DFT results

formula  symmetry  case  theory  remark  result  experiment
Ag3PS4  I-42m  -  PET-OMat-S (machine-learned potential)  -  volume 22.1 Å³ per atom  Ag3PS4 (Pmn21): volume = 21.32 Å³/atom (diffraction)
Mn₄CoIr₃  I4/mmm, no. 139  -  PBEsol  -  lowest optical phonon at the zone centre (negative if imaginary) 125.7 cm⁻¹  -
CeNi₂P₂  I4/mmm, no. 139  -  r2SCAN-L  -  calculated band gap 0.00 eV  -
In₅P₂As₂Sb  C2, no. 5  -  PBEsol+D3  -  calculated band gap 0.00 eV  -
HfTi₂Cr₂N₅  R-3m, no. 166  -  PET-OMat-S (machine-learned potential)  not the ground state  volume 9.7 Å³ per atom  -
PbGe₃Te₄  R3m, no. 160  P = 3 GPa  LDA  -  median energy of the optical transitions 1.699 eV  -
LaSc3As4Se4  Pm  +2.25% biaxial strain in the (010) plane, other dimensions held  N12  -  energy relative to the unstrained cell 9.818 meV/atom; mean in-plane stress, positive in tension 3.507 GPa  -
Cd₆S₅Te  R3, no. 146  -  PBEsol  -  formation energy -0.56 eV per atom  -
Mo2GaSi  P63/mmc  -  MS-PBEl  -  density of states within about 0.2 eV of the Fermi level 0.522 states/eV per atom  -
TaWIr₆  P-6m2, no. 187  (0001) in-plane biaxial strain of +2%  BEEF-vdW  -  volume 15.4 Å³ per atom  -
ordered In₀.₅Ga₀.₅As  R-3m, no. 166  (11-20) in-plane biaxial strain of +1.5%  r2SCAN-L  -  calculated band gap 0.00 eV  In0.5Ga0.5As (alloy): band gap = 0.8 eV (polycrystal, 100 K, direct, n = 5e16 to 2.5e18 cm-3, photoconductivity)
Co₅In₂Ni  R3m, no. 160  (10-10) in-plane biaxial strain of +2%  PBEsol  -  magnetic moment 1.05 μB per atom  -
CrTiNbN3  P3m1  -  SevenNet-0 (machine-learned potential)  -  formation energy -1.01 eV per atom  -
In₂AlGa₂P₄As  Cm, no. 8  uniaxially strained by +1.2% along [100]  r²SCAN  -  hole mass (harmonic mean over directions) 0.228 m_e; energy relative to the unstrained cell 1.246 meV/atom; uniaxial stress, positive in tension 1.490 GPa  -
Mo3Ru3Ga2  R3m  -  PET-MAD-S 1.6 (machine-learned potential)  without LO-TO splitting  highest zone-center phonon 249 cm⁻¹  -
MgO₂  Pa-3, no. 205  -  HSE06  -  calculated band gap 6.51 eV  MgO2 (Pa-3): optical gap = 4.41 eV (nanostructure, UV-Vis absorption)